Computed values

Crystal  Space group  Case  Method  Remark  Result  experimental value
smithsonite (ZnCO3)  R-3c  -  DFT (PBE)  -  electron effective mass 0.65 m_e  -
tetragonal LaCuOS  P4/nmm  (001) plane strained biaxially by -1%  DFT (PBEsol)  -  lowest optical phonon at the zone centre (negative if imaginary) 69.89 cm⁻¹; mean electronic relative permittivity 7.681; long-wavelength refractive index (mean over directions) 2.772  -
monoclinic Ga3V3N8  Pm  -  PET-OMat-S (machine-learned potential)  without LO-TO splitting  highest zone-center phonon 900 cm-1  -
cubic Cr3Si  Pm-3n  shear strain of +2.25% between the [110] and [001] directions  PET-OMat-S (machine-learned potential)  -  energy relative to the unstrained cell 2.624 meV/atom; shear stress 3.254 GPa  -
rock-salt TiN  Fm-3m  -  r2SCAN+rVV10  -  density of states within about 0.2 eV of the Fermi level 0.405 states/eV per atom; mean Fermi velocity 7.372 10⁵ m/s; shear modulus (Hill average) 203.6 GPa; Young's modulus (Hill average) 498.5 GPa; elastic constant C11 630.0 GPa; elastic constant C12 137.1 GPa  shear modulus 192 GPa (cubic), Young's modulus 450 GPa (298 K), C11 625 GPa (cubic), C12 171 GPa (cubic)
hexagonal ZrTiVN  P-6m2  (0001) plane strained biaxially by -1%  vdW-DF2  -  calculated band gap 0.00 eV  -
Sn3SSe5  R3  +0.75% biaxial strain in the (0001) plane  PET-OMAD-S+D3(BJ) (machine-learned potential)  -  energy relative to the unstrained cell 0.755 meV/atom; mean in-plane stress, positive in tension 0.699 GPa  -
trigonal WSeTe  P-3m1  (0001) plane strained biaxially by +2%  rev-vdW-DF2  -  volume 23.7 Å³/atom  -
trigonal LaAgZnAs2  P3m1  shear strain of +5.4% between the [1-100] and [0001] directions  TPSS  -  calculated smallest direct gap 0.510 eV  -
rhombohedral In2S3  R-3m  (0001) plane strained biaxially by +1.5%  PBE+D3(BJ)  without LO-TO splitting  highest zone-center phonon 279 cm-1  unstrained In2S3 (beta, I41/amd): highest zone-centre phonon 368 cm⁻¹ (300 K, Raman)
cubic perovskite SrNbO3  -  with the lattice vectors of BaNbO3  DFT (PBEsol)  -  Poisson's ratio (Hill average) 0.284; longitudinal speed of sound in a polycrystal 6.780 km/s; transverse speed of sound in a polycrystal 3.721 km/s; elastic Debye temperature 518.5 K  -
Fe2PdAs  I-4  -  DFT (PBE)  -  magnetic moment 1.17 μB/atom  -
TiNbO4  R-3m  -  SCAN  -  density of states within about 0.2 eV of the Fermi level 0.643 states/eV per atom; spin polarisation near the Fermi level 99.97 %; largest spin moment on one atom 0.593 μB  -
2H-CuGaO2  P63/mmc  -  r2SCAN meta-GGA  -  bulk modulus 175 GPa  CuGaO2 (delafossite, R-3m): bulk modulus 202 GPa (powder)
rhombohedral ordered Ge0.4Si0.6C  R3m  -  rev-vdW-DF2  -  lattice constant a 2.991 Å; lattice constant c 46.53 Å; density 4.002 g/cm³; mean distance to the nearest neighbour 1.815 Å  -
Nb2AsP  Pc  -  DFT (PBEsol)  -  volume 16.3 Å³/atom  -